Simulation summary

crystal; symmetry; case; theory; remark; result; measured
LBGO stillwellite; #144; (11-20) slab; DFT (r2SCAN); -; surface energy γ 0.8 J/m²; -
hexagonal dicobalt germanide; #194; -; DFT (r2SCAN); -; magnetization M 0.0 Bohr magnetons per atom; -
InGaS3; Cmc21; -; DD-RSH-CAM with spin-orbit coupling; -; computed bandgap 3.2 eV; InGaS3 (P61): band gap 2.73 eV (imaging spectroscopic ellipsometry)
Lu7Ru2S2; #44; (0 1 3) slab; DFT (r2SCAN); -; surface energy γ 1.0 J/m²; -
stibnite-type BiSbSe3; -; -; the study of doping limits (r2SCAN+rVV10, against HSE06's band edges); -; "n-type doping limit below the CBM 0.07 eV; p-type pinning energy relative to the VBM 0.21 eV"; -
Nb8Rh23Zn; P4/mmm; -; DFT (r2SCAN); -; incompressibility 266 GPa; -
MgIn2GeN4; Pc; -; DD-RSH-CAM with spin-orbit coupling; -; computed bandgap 2.4 eV; -
PbSb2O6-type calcium metaantimonate; #162; (0001) slab; r2SCAN+rVV10; may be polar; surface energy γ 2.4 J/m²; -